{"formula": "Janus SnSSe", "sg": "P3m1", "case": "P3m1 order with 50% unlike pairs", "xc": "PBE+D3(BJ)", "volume [Å3/atom]": 23.9}
{"formula": "Y2Al3BN6", "sg": "Cm", "xc": "r2SCAN meta-GGA", "remark": "doubtful", "reciprocal of the direction-averaged inverse hole effective mass [mₑ]": 3.382}
{"formula": "Gd2SmRh9", "sg": "R-3m", "xc": "PBE+U", "a [Å]": 5.296, "length of lattice vector c [Å]": 26.31}
{"formula": "ordered Hg0.5Zn0.5S0.5Te0.5", "sg": "R3m", "case": "4 GPa", "xc": "Stillinger-Weber (force field)", "volume [Å3/atom]": 25.2}
{"formula": "CsCl-type LiHg", "sg": "Pm-3m", "xc": "PET-OMAD-S (machine-learned potential)", "heat of formation [eV per atom]": -0.43, "expt.": "formation enthalpy = -20.8 kcal/mol, or -0.451 eV/atom"}
{"formula": "tin zinc selenide Sn4ZnSe5", "sg": "I4/mmm", "case": "6 GPa", "xc": "GGA-PBEsol", "remark": "doubtful", "electronic DOS in a window of about ±0.2 eV centered on the Fermi energy [states/eV per atom]": 0.144}
{"formula": "Sn3S5Se", "sg": "P3m1", "case": "-2.25% (0001) biaxial strain", "xc": "PBE+D3(BJ)", "theoretical Eg [eV]": 0.55}
{"formula": "hafnium niobium oxide Hf3NbO8", "sg": "P4/mmm", "xc": "GGA-PBE", "incompressibility [GPa]": 249}
{"formula": "ordered Hf0.25Zr0.25Ti0.5W2", "sg": "P3m1", "xc": "GGA-PBE", "a [Å]": 5.383, "length of lattice vector c [Å]": 8.613, "calculated density [g cm⁻³]": 14.11, "avg. NN distance rNN [Å]": 2.789}
{"formula": "palladium hafnium oxide PdHfO3", "sg": "R-3", "case": "uniaxial strain ∥ [0001]: +1%", "xc": "GGA-PBE", "a [Å]": 5.475, "length of lattice vector c [Å]": 14.93, "calculated density [g cm⁻³]": 8.558, "avg. NN distance rNN [Å]": 2.085, "minimum first-shell distance around Hf [Å]": 2.039, "maximum first-shell bond length around hafnium [Å]": 2.190}
{"formula": "ordered Si0.625Ge0.375", "sg": "P-43m", "case": "uniaxial strain ∥ [110]: -0.75%", "xc": "GGA-PBEsol", "E(ε) − E(0) [meV/atom]": 0.557, "σ (uniaxial, tension positive) [GPa]": -1.115}
{"formula": "Sn2SbVO6", "sg": "Pmm2", "case": "on the lattice of Sn2SbNbO6", "xc": "GGA-PBE", "electronic DOS in a window of about ±0.2 eV centered on the Fermi energy [states/eV per atom]": 0.263, "spin polarization P close to the Fermi level [%]": 77.99, "maximum local spin moment [μB]": 0.716}
{"formula": "Mg-Hf compound Mg7Hf", "sg": "Fm-3m", "xc": "MACE-MPA-0 (machine-learned potential)", "VRH shear modulus G [GPa]": 20.30, "Young's modulus E in the Hill approximation [GPa]": 52.59, "single-crystal elastic constant C11 [GPa]": 53.70, "single-crystal elastic constant C12 [GPa]": 37.30, "single-crystal elastic constant C44 [GPa]": 36.64, "ν (Hill average)": 0.295}
{"formula": "MgCdZn2S4", "sg": "P3m1", "xc": "HSE06@PBE", "theoretical minimum direct band gap [eV]": 2.774}
{"formula": "HfSiTe", "sg": "P4/nmm", "case": "uniaxial strain ∥ [110]: -1.5%", "xc": "PBE+D3(BJ)", "average Poisson strain [%]": 0.658}
{"formula": "ZrSiO4", "sg": "P2/c", "xc": "r²SCAN+D3(BJ)-ATM", "heat of formation [eV per atom]": -3.11, "expt.": "ZrSiO4 (phase not stated): formation enthalpy = -2033.4 kJ/mol (298 K)"}
{"formula": "inverse perovskite Sc3AlC", "case": "using the Sc3GaC cell parameters", "xc": "GGA-PBE", "speed of sound (longitudinal, polycrystalline) [km/s]": 8.377, "shear sound speed (polycrystalline) [km/s]": 5.218, "Debye temperature from elastic constants [K]": 653.0}
{"formula": "eta-Hf3N2", "sg": "R-3m", "xc": "r2SCAN meta-GGA", "electronic DOS in a window of about ±0.2 eV centered on the Fermi energy [states/eV per atom]": 0.255}
{"formula": "GeGa2Te4", "sg": "R-3m", "case": "1.5 GPa", "xc": "r²SCAN+D3(BJ)", "electronic DOS in a window of about ±0.2 eV centered on the Fermi energy [states/eV per atom]": 0.420}
{"formula": "GeAsSe", "case": "freestanding sheet, uniaxially strained in-plane by +2%, normal to a shortest lattice vector", "xc": "HSE06@PBE", "ionization potential [eV]": 6.17}
{"formula": "Ag2CO3", "sg": "C2/m", "xc": "GGA-PBE", "calculated density [g cm⁻³]": 5.442, "avg. NN distance rNN [Å]": 1.700, "a [Å]": 9.277, "unit-cell parameter b [Å]": 5.170, "length of lattice vector c [Å]": 7.369, "conventional-cell β [deg]": 107.8, "expt.": "Ag2CO3 (P21/m): density = 6.077 g/cm³ (given as specific gravity)"}
{"formula": "GaAlN2", "sg": "P3m1", "case": "-0.8% biaxial strain in the (0001) plane", "xc": "GGA-PBE", "a [Å]": 3.146, "length of lattice vector c [Å]": 5.162, "calculated density [g cm⁻³]": 4.680, "avg. NN distance rNN [Å]": 1.915, "minimum first-shell distance around Al [Å]": 1.905, "maximum first-shell bond length around aluminum [Å]": 1.909}
{"formula": "TiTaAl6", "sg": "Cmmm", "case": "+3% biaxial strain in the (010) plane", "xc": "PET-OMAD-S (machine-learned potential)", "E(ε) − E(0) [meV/atom]": 22.72, "mean in-plane stress σ∥ (positive = tensile) [GPa]": 7.378}
{"formula": "titanium silver nitride Ti2AgN2", "sg": "P4mm", "case": "10 GPa", "xc": "GGA-PBEsol", "electronic DOS in a window of about ±0.2 eV centered on the Fermi energy [states/eV per atom]": 0.459}
{"formula": "cotunnite SrF2", "xc": "GGA-PBE", "volume [Å3/atom]": 15.1, "expt.": "SrF2 (Fm-3m): volume = 15.54 Å³/atom (diffraction)"}
{"formula": "MgMnBO4", "sg": "Ccc2", "xc": "PBE+U", "a [Å]": 8.823, "unit-cell parameter b [Å]": 14.38, "length of lattice vector c [Å]": 5.383}
{"formula": "K2PtCl6-type Rb2WCl6", "xc": "r2SCAN meta-GGA", "incompressibility [GPa]": 15}
{"formula": "GeBi2S2Te2", "sg": "Imm2", "xc": "PET-OMat-S (machine-learned potential)", "volume [Å3/atom]": 34.3}
{"formula": "calcium bismuth tantalum oxide Ca2BiTaO6", "sg": "P4/mmm", "case": "using the Sr2BiTaO6 cell parameters", "xc": "BLYP", "electronic DOS in a window of about ±0.2 eV centered on the Fermi energy [states/eV per atom]": 0.078}
{"formula": "HfNbCN", "sg": "R3m", "xc": "PET-MAD-S 1.6 (machine-learned potential)", "volume [Å3/atom]": 11.6}
{"formula": "Al4P2AsSb", "sg": "Pmm2", "xc": "GLLB-SC", "theoretical minimum direct band gap [eV]": 1.413}
{"formula": "Li3TaSe2Te2", "sg": "Cmm2", "xc": "PBE+SOC", "reciprocal of the direction-averaged inverse hole effective mass [mₑ]": 1.353}